Calculated properties

| Crystal | Symmetry | Case | Functional | Remark | Result | experiment |
|---|---|---|---|---|---|---|
| MgPbHg2Te4 | I-42m | - | B3LYP | - | volume 40.1 Å³/atom | - |
| trigonal zinc sulfide ZnS | P3m1, #156 | (10-10) biaxial strain, ε = -1% | HSE06 hybrid DFT | - | calculated band gap 3.44 eV | unstrained ZnS (β (cubic)): band gap = 3.6 eV (direct) |
| triclinic C$_4$H$_6$O$_2$S$_2$ | P-1, #2 | - | RS-DDH+SOC | - | calculated band gap 5.09 eV | - |
| rhombohedral TiSiC$_2$ | R3m, #160 | R3m ordering, 38% unlike pairs | r2SCAN meta-GGA | - | formation energy -0.26 eV/atom | - |
| Ca2In | I4/mmm | - | HSE06 hybrid DFT | - | calculated band gap 0.00 eV | - |
| KHgBr3 | Pm-3m | - | LDA+SOC | doubtful: it includes the strain energy of another functional's geometry | formation energy -1.14 eV/atom | KHgBr3 (phase not stated): formation enthalpy = -550.2 kJ/mol |
| cubic zinc iron sulfide ZnFe$_3$S$_4$ | P-43m, #215 | - | DFT (PBEsol) | not the ground state; doubtful | lowest optical phonon at the zone centre (negative if imaginary) 103.3 cm⁻¹ | - |
| tetragonal CaPdBN | P4/nmm, #129 | - | r2SCAN meta-GGA | - | volume 13.5 Å³/atom | - |
| Ti2W7 | P-3m1 | on the lattice of Hf2W7 | PBEsol+DMFT | - | largest lasting moment of a d shell in the paramagnet 0.106 μB; largest instantaneous moment of a d shell 1.584 μB; mass enhancement of the quasiparticles 1.046 | - |
| SnGa4S7 | Pc | +2% biaxial strain in the (001) plane | r2SCAN meta-GGA | - | volume 24.2 Å³/atom | unstrained SnGa4S7 (Pc): volume = 22.91 Å³/atom (293 K, diffraction) |
| Au2CeSi2 | I4/mmm, #139 | - | DFT-LDA | - | density of states within about 0.2 eV of the Fermi level 1.888 states/eV per atom; spin polarisation near the Fermi level 72.00 %; largest spin moment on one atom 0.518 μB | ordered moment = 1.29 μB (for Ce, 5 K, ordered moment of the A-type antiferromagnet) |
| monoclinic PbTiAs$_2$O$_8$ | C2/m, #12 | (010) biaxial strain, ε = +4.5% | SevenNet-l3i5 (machine-learned potential) | - | energy relative to the unstrained cell 15.99 meV/atom; mean in-plane stress, positive in tension 3.671 GPa | - |
| HfZrVSe6 | R3 | - | r2SCAN+D3(BJ) | - | magnetic moment 0.12 μB/atom | - |
| CsScTe2 | P63/mmc | on the lattice of RbScTe2 | GW (G₀W₀@HSE06) | - | calculated band gap 2.01 eV | - |
| rhombohedral Ga$_7$AlAs$_2$Sb$_6$ | R3m, #160 | - | PET-MAD-S 1.6 (machine-learned potential) | - | bulk modulus 53 GPa | - |
| rhombohedral strontium tin sulfide SrSnS$_2$ | R-3m, #166 | - | PET-OMAD-S (machine-learned potential) | - | formation energy -1.29 eV/atom | - |
| Cr2Nb2C3 | C2/m | - | MACE-MPA-0 (machine-learned potential) | without LO-TO splitting | highest zone-center phonon 677 cm-1 | - |
| C9H7N3OS | P-1 | - | rVV10 | - | volume 10.4 Å³/atom | volume = 10.97 Å³/atom (298 K, diffraction) |
| rhombohedral Au$_3$CuSn$_3$ intermetallic | R-3, #148 | - | r2SCAN meta-GGA | - | calculated band gap 0.00 eV | - |
| hexagonal Pd$_2$Cd intermetallic | P6$_3$/mmc, #194 | - | WC | - | density of states within about 0.2 eV of the Fermi level 0.346 states/eV per atom | - |
| tetragonal ruthenium cobalt silicide RuCoSi | P4/nmm, #129 | - | vdW-DF-C09 | - | magnetic moment 0.00 μB/atom | - |
| monoclinic tungsten aluminum oxide WAlO$_4$ | C2/m, #12 | (100) biaxial strain, ε = +3% | DD-r2SCANH | - | calculated smallest direct gap 2.688 eV | - |
| Sc2Ni4AlSi3 | P-4m2 | on the lattice of Y2Ni4AlSi3 | PBEsol+SOC | - | density of states within about 0.2 eV of the Fermi level 0.578 states/eV per atom | - |
| Co2PtAl3 | Cmmm | - | r2SCAN meta-GGA | - | formation energy -0.67 eV/atom | - |